crystal & space group & observed & functional & refractive index n & birefringence magnitude \\
\hline
tetragonal MgIn₂Se₄ & I4̄2m & - & r²SCAN, of the electrons alone, at long wavelengths & 2.464 & 0.069 \\
orthorhombic Ba₂TaO₃N & Cmcm & - & r²SCAN, of the electrons alone, at long wavelengths & 2.306 & 0.371 \\
monoclinic CaBr₂ & C2/c & - & r²SCAN, of the electrons alone & 1.678 & 0.058 \\
orthorhombic VO₂F & Cmcm & - & r²SCAN, of the electrons alone, at long wavelengths & 2.227 & 0.860 \\
cubic Ra₂LuNbO₆ & Fm3̄m & - & r²SCAN, of the electrons alone, at long wavelengths & 2.141 & 0.000 \\
tetragonal Pb₂ThO₄ & P4/nmm & - & r²SCAN, of the electrons alone, at long wavelengths & 2.342 & 0.066 \\
PaTaO5 & Pma2 & - & r²SCAN, of the electrons alone & 2.175 & 0.040 \\
trigonal Mn₃O(CN₂)₂ & P3̄m1 & - & PBE+U, of the electrons alone, at long wavelengths & 2.146 & 0.555 \\
orthorhombic PtC₂O₂Cl₂ & Cmcm & - & r²SCAN, of the electrons alone & 1.605 & 0.020 \\
orthorhombic AlHTe & Pmn2₁ & - & HSE06, of the electrons alone, at long wavelengths & 2.078 & 0.528 \\
trigonal Li₂Cu(CN)₃ & P3m1 & - & r²SCAN, of the electrons alone & 1.867 & 0.042 \\
Sr2LuTaO6 & P21/c & - & r²SCAN, of the electrons alone, at long wavelengths & 2.029 & 0.009 \\
orthorhombic ScOBr & Pmmn & - & r²SCAN, of the electrons alone & 1.955 & 0.215 \\
monoclinic CuC₄N₃ & C2/c & - & r²SCAN, of the electrons alone, at long wavelengths & 1.956 & 0.571 \\
AlPO4-34 & R-3 & AlPO4 (berlinite): refractive index 1.529 (at 589 nm, single tabulated index) & r²SCAN, of the electrons alone, at long wavelengths & 1.300 & 0.001 \\
rhombohedral Ra₂LaBiO₆ & R3̄ & - & r²SCAN, of the electrons alone, at long wavelengths & 2.124 & 0.013 \\
trigonal BSF & P3m1 & - & r²SCAN, of the electrons alone & 1.975 & 0.557 \\
SBr2 & Cc & - & r²SCAN, of the electrons alone & 2.199 & 0.395 \\
monoclinic HgPdSe₂ & C2/m & - & r²SCAN, of the electrons alone & 3.618 & 0.701 \\
Na2C2O4 & P21/c & refractive index 1.415 (at 589 nm, least principal value) & HSE06, of the electrons alone, at long wavelengths & 1.479 & 0.160 \\
trigonal AsSeI & P3m1 & - & r²SCAN, of the electrons alone, at long wavelengths & 3.675 & 1.329 \\
tetragonal P₄N₄Br₈ & I4̄ & P4N4Br8 (Pnma): refractive index 1.812 (single crystal, greatest principal value) & r²SCAN, of the electrons alone & 1.800 & 0.045 \\
tetragonal HfZr₂O₆ & P4₂/nmc & - & r²SCAN, of the electrons alone, at long wavelengths & 2.228 & 0.125 \\
PbCO3 & R3m & PbCO3 (cerussite, Pnma): refractive index 2.08 (at 589 nm, single listed value), size of the birefringence 0.274 (single crystal, at 589 nm) & r²SCAN, of the electrons alone, at long wavelengths & 2.020 & 0.307 \\